At the RPBE level, a Li_i⁰ center in rhombohedral LiCrSSe [R3m] (28-atom simulation cell) shows a total spin magnetic moment of the cell of 22 μB and a largest single-site spin moment (m_max) of 3.093 μB.

At the HSE06 level, a nanosheet of Ga2TeS shows a computed energy gap of 1.83 eV.

According to PBE, a nanosheet of monoclinic WMoTe4 [Cm] (1L) has an E_vac − E_VBM of 4.76 eV.

When HfSe2 (P-3m1) is measured, a = 3.75, c = 6.16 Å (X-ray diffraction). At the r2SCAN+D3(BJ) level, 1T-HfSe2 [P-3m1] shows a cell parameter a of 3.749 Å and a lattice constant c of 6.235 Å.

At the PET-OMat-S+D3(BJ) (machine-learned potential) level, a Ge_Zn⁰ center (site 2 of 2) in rhombohedral Zn2SnGeO6 [R3] (40-atom supercell, elemental reference states) shows an E_form of 1.91 eV.

According to r2SCAN+rVV10, Tl substituting for Si in SiGe11 [P3m1] (1 in 4) (remark: doubtful: the moment doesn't fit the electron count, so bands are partly filled on this k-mesh) has a computed ε(lowest unoccupied) − ε(highest occupied) of 0.000 eV.

According to LDA, a v_In⁰ center (next to 4 As) in trigonal In3NAs2 [P3m1] (24-atom supercell, elemental reference states) (remark: doubtful) has an E_form of 1.98 eV.

At the PBEsol level, the (11-20) surface of In2NAs [P3m1] (5.8 Å film) shows an electron affinity (EA) of 4.64 eV.

At the WC level, monoclinic Mo3Al3Si2Ge [C2] shows a density of states within about 0.4 eV of the Fermi energy of 0.457 states/eV per atom.

According to LDA, a film with its surfaces parallel to the (001) planes of magnesium oxide (t ≈ 8 Å, outermost Mg atoms replaced with Zn) has a mean distance to the closest neighbouring atom of 2.081 Å, a thickness between the outermost atoms of 6.329 Å and a shortest interatomic distance between a substituted site and the remainder of the film of 2.081 Å.

According to PBEsol, orthorhombic MnWSi2 [Amm2] has a density of states within about 0.2 eV of the Fermi energy of 0.662 states/eV per atom and a mean Fermi velocity ⟨v_F⟩ of 2.589 10⁵ m/s.

According to PBEsol, the tetragonal ZrCuSn2(100) surface [P4/nmm] (8.3-Å-thick slab) has an electron work function of 4.31 eV.

At the LDA level, the tetragonal ScAlN2(110) surface [P4/mmm] (8.5-Å-thick slab) shows a mean distance to the closest neighbouring atom of 2.049 Å, a slab thickness d between the centres of the outermost atoms of 6.500 Å and a shortest nearest-neighbor distance of 1.956 Å.

According to HSE06@PBE, hexagonal MoSeTe [P-6m2] has a computed widest gap in the density of states around E_F of 0.955 eV and a computed ε(lowest unoccupied) − ε(highest occupied) of 0.955 eV.

According to PBE+D4, a nanosheet of InGaSeS (remark: doubtful: it includes the strain energy of another functional's geometry) has a ΔE_mix vs. isostructural 2D InGaS2 and 2D InGaSe2 of 2.361 meV atom⁻¹.

Measurements on BaCoO3 (P63/mmc) find an ordered moment of 0.53 μB (hexagonal, chains of face-sharing CoO6 octahedra, for Co, neutron powder diffraction). At the WC level, 2H-BaCoO3 [P63/mmc] shows a density of states within about 0.4 eV of the Fermi energy of 0.438 states/eV per atom, a DOS spin polarization near E_F of -73.54 % and a largest single-site spin moment (m_max) of 0.781 μB.

As measured, Ga0.2In0.8P (alloy, F-43m) has a band gap of 1.54 eV (single crystal, 300 K, direct, absorption). At the PBEsol level, orthorhombic In4GaP5 [Imm2] shows a computed E_g^dir of 0.684 eV.

According to PBE, the monoclinic HZO(001) surface [P21] (15.8-Å-thick slab) has an E_vac − E_VBM of 4.51 eV.

According to PBEsol, the orthorhombic ThRu2B2(001) surface [Fddd] (10.0-Å-thick slab) has an electron work function of 3.36 eV.

At the PBE level, rhombohedral Cd8Se4Te3S [R3m] (remark: doubtful: the gap is so narrow that the bands may be inverted) shows an electron effective mass of 0.04 m_0.

According to PBE, monoclinic In2AsP [Cm] has an E_f of -0.24 eV/atom.

According to PBE+D3(BJ), a Bi_Sb⁰ center in rhombohedral BiSbSeTe2 [R3m] (35-atom supercell, elemental reference states) has an E_form of -0.29 eV.

According to HSE06, the trigonal ZnHgSSe(11-20) surface [P3m1] (6.2-Å-thick slab) has an electron affinity (EA) of 4.00 eV.

At the PET-MAD-S 1.6 (machine-learned potential) level, a nanosheet of beta-gallium telluride (1L) (remark: doubtful: it includes the strain energy of another functional's geometry) shows an E_f of -0.44 eV/atom.